tetragonal ordered Si₂.₅Ge₀.₅N₄ in I4̄ by HSE06@PBE => computed VBM–CBM gap 5.06 eV
InGaSeTe in R3m, sheet, 1 layer by HSE06@PBE => computed VBM–CBM gap 1.03 eV
rhombohedral B₂CSe in R3m, isolated sheet, 2 layers thick by HSE06@PBE => computed VBM–CBM gap 1.29 eV
rhombohedral ScGaF₆ in R3̄ by hybrid DFT (HSE06) => computed VBM–CBM gap 8.78 eV
trigonal In₃PAsSb in P3m1, (112̄0) face, film 4.4 angstroms in thickness by DFT-PBE => computed VBM–CBM gap 1.61 eV
cubic FeSe₂ in Pa3̄, (001) face, film 11.4 angstroms in thickness by DFT-PBE (remark: doubtful) => computed VBM–CBM gap 0.22 eV; vs experiment: bulk FeSe2 (Pnnm): band gap 0.9 eV
trigonal HfZrVN₃ in P3m1, (112̄0) face, film 9.5 angstroms in thickness by DFT (r2SCAN) (remark: doubtful) => computed VBM–CBM gap 0.00 eV
cubic Ba₂ZrSnO₆ in Fm3̄m by HSE03 => computed VBM–CBM gap 5.59 eV; vs experiment: BaZr0.5Sn0.5O3 (alloy, Pm-3m): band gap 4.2 eV (UV-vis diffuse reflectance at room temperature)
beta-Ga₂O₃ in C2/m, (100) face, film 11.9 angstroms in thickness by HSE06@PBE => computed VBM–CBM gap 3.95 eV; vs experiment: bulk Ga2O3 (β, C2/m): optical gap 4.7 eV (single crystal, (100) face, UV transmission)
Ta₂BP, thin film exposing the (112̄0) face, thickness: approx. 8 Å, indexing: ordered cell by r2SCAN+SOC => computed VBM–CBM gap 0.00 eV
InGa2As3 in Imm2, (100) surface, 4.1 Å film by HSEsol => computed VBM–CBM gap 2.18 eV
rhombohedral Li₂CdSnGe₂ in R3m, (112̄0) face, film 6.7 angstroms in thickness by DFT-PBE => computed VBM–CBM gap 0.00 eV
rhombohedral ordered Ge₀.₅Sn₀.₅S₀.₅Se₀.₅ in R3m, (112̄0) face, film 8.0 angstroms in thickness by DFT (r2SCAN) => computed VBM–CBM gap 1.10 eV
monoclinic Al₂B₄P₃N₃ in C2 by DFT (r2SCAN) => computed VBM–CBM gap 0.00 eV
monoclinic SO₆I₂ in C2/c, isolated sheet, number of layers: 1 by HSE06@PBE => computed VBM–CBM gap 3.35 eV
monoclinic Hf₂ZrSe₄Te₂ in C2/m, isolated sheet, 2 layers thick by r2SCAN+rVV10 => computed VBM–CBM gap 0.00 eV